According to BEEF-vdW, Y4SnPTe2 (Imma) has a volume of 28.3 A^3/atom. At the r2SCAN level, Nb3Si2 (P4/mbm) (-3% biaxial strain in the (110) plane) shows a volume of 15.2 A^3/atom. At the r2SCAN level, Zn2HfZrN4 (P2/m, #10) shows a volume of 11.2 A^3/atom. At the PBEsol level, MgZnGa2Al2O8 (Imm2, #44) shows a volume of 10.0 A^3/atom. According to PBEsol, Ti3Si (Cmcm) has a volume of 15.0 A^3/atom. At the AM05+U level, MgErIr4 (F-43m) shows a volume of 16.7 A^3/atom. According to r2SCAN, InAlN2 (P3m1) has a volume of 12.9 A^3/atom. According to PET-OMAD-S (machine-learned potential), Sc8AsP3S4 (R-3m, #166) has a volume of 17.8 A^3/atom. According to MACE-MPA-0 (machine-learned potential), MgSnP2O8 (C2/m, #12) (-0.5% biaxial strain in the (010) plane) has a volume of 11.9 A^3/atom. At the HSE06 level, Ta2Co2AlAs (I-42d) shows a volume of 15.0 A^3/atom. At the r2SCAN level, LiAs3O8 (C2/m, #12) (-1.5% biaxial strain in the (001) plane) shows a volume of 11.3 A^3/atom. At the rev-vdW-DF2 level, Cd2Al2Se3Te2 (P-3m1, #164) shows a volume of 27.5 A^3/atom. According to LDA, SeO2 (Pmc2_1, #26) has a volume of 13.1 A^3/atom. Experiment gives SeO2 (P42/mbc) a volume of 14.58 Å³/atom (139 K, diffraction). At the PET-MAD-S 1.6+D3(BJ) (machine-learned potential) level, C14H4Br6N4 (P-1, #2) shows a volume of 15.1 A^3/atom. At the PBEsol level, Ti2NbNi3 (Amm2, #38) shows a volume of 13.3 A^3/atom. According to PBEsol, NiAl4 (I4/m) (+2.4% biaxial strain in the (001) plane) has a volume of 14.6 A^3/atom. At the SOGGA level, TiCr2NbO8 (C222) shows a volume of 11.3 A^3/atom. At the r2SCAN level, LaPd3Ni2 (P6/mmm, #191) shows a volume of 16.7 A^3/atom. At the r2SCAN level, NbRh2Al (Fm-3m, #225) shows a volume of 14.9 A^3/atom. According to r2SCAN, Cr2Ir (Fd-3m, #227) (+0.5% biaxial strain in the (001) plane) has a volume of 12.2 A^3/atom. According to OFR2, cubic Laves phase TaCo2 has a volume of 12.2 A^3/atom. Experimentally, it has a volume of 12.59 Å³/atom (diffraction). According to EAM (force field), full-Heusler Co2FeAl (+1.6% biaxial strain in the (110) plane) has a volume of 12.4 A^3/atom. According to PBEsol, LaLuSi2 (Amm2, #38) has a volume of 22.3 A^3/atom. According to r²SCAN+rVV10, HfSTe (R-3m, #166) (at 2 GPa) has a volume of 25.3 A^3/atom. At the r2SCAN level, In3Al2P3Sb2 (Imm2, #44) (+1% uniaxial strain along [100]) shows a volume of 27.0 A^3/atom. According to MACE-MPA-0 (machine-learned potential), RhPt4Ag3 (P3m1) has a volume of 16.3 A^3/atom. At the PBEsol level, Ti2AlRuN4 (P-6m2, #187) shows a volume of 9.4 A^3/atom. At the PBEsol level, Ti3Re8Al (P3m1) shows a volume of 15.8 A^3/atom. At the SevenNet-0 (machine-learned potential) level, Ga2Sc3N5 (I4/mmm) shows a volume of 10.9 A^3/atom. At the PET-OMat-S (machine-learned potential) level, MoMn3Pd12 (P4/mmm, #123) (at 1.5 GPa) shows a volume of 15.0 A^3/atom. According to optPBE-vdW, In6TeSe2S3 (P3m1, #156) (-1% uniaxial strain along [11-20]) has a volume of 30.5 A^3/atom. At the r2SCAN level, NiGeF4 (C2/c) (at 3 GPa) shows a volume of 12.2 A^3/atom.